Calculated properties

AgCNS (Pnnm), +1.5% equibiaxial strain in (001) by MACE-MPA-0 (machine-learned potential) (remark: without LO-TO splitting) => highest zone-center phonon 2148 cm-1 [lab value: unstrained AgCNS (C2/c): highest zone-centre phonon = 2150 cm⁻¹ (powder, Raman)]
KMgAuSe2 (P2/c) by PET-OMat-S+D3(BJ) (machine-learned potential) => bulk modulus 26 GPa
Ti3Fe (Immm) by HSE06 => formation energy 0.06 eV/atom
YAuS2 (R-3m) by PBEsol => density 5.594 g/cm³, mean distance to the nearest neighbour 2.382 Å, lattice constant a 4.056 Å, lattice constant c 21.87 Å, mean distance from the S site to its first shell of neighbours 2.270 Å
Ni9CuAg2 (C2/m) by PBEsol (remark: doubtful: it relaxed to a cell whose proportions differ from the given one's by over 8%) => bulk modulus 195 GPa
VCu2 (Cmcm), on the lattice of VAu2 by PBEsol+DMFT => calculated band gap 0.00 eV
Cs2GeP2 (Ibam) by PBEsol => electron effective mass 0.84 m_e
IrO2 (P42/mnm), under uniaxial strain of +1% in the [100] direction by HISS => volume 10.3 Å³/atom [lab value: unstrained IrO2 (P42/mnm): volume = 10.68 Å³/atom (diffraction)]